TmMoO4 (space group P-1); DFT (r2SCAN); energy of formation: -2.91 eV per atom
BiTiO3Br (space group Pnma); hybrid DFT (HSE06); energy of formation: -2.09 eV per atom
B27 TiSi; DFT (r2SCAN); energy of formation: -0.79 eV per atom [measured: formation enthalpy = -164.6 kJ/mol, or -0.853 eV/atom (298 K)]
ZnMnCr4S8 (space group F-43m); DFT (r2SCAN); energy of formation: -1.09 eV per atom
RaGe7N10 (space group Pc); DFT (r2SCAN); energy of formation: -0.29 eV per atom
ScNb3(PO4)6 (space group R3); r²SCAN+rVV10; energy of formation: -2.74 eV per atom
CaAg (space group Cmcm); DFT (r2SCAN); energy of formation: -0.31 eV per atom [measured: formation enthalpy = -56 kJ/mol (by solution calorimetry)]
CaNi3Al2 (space group P6/mmm); DFT (r2SCAN); energy of formation: -0.47 eV per atom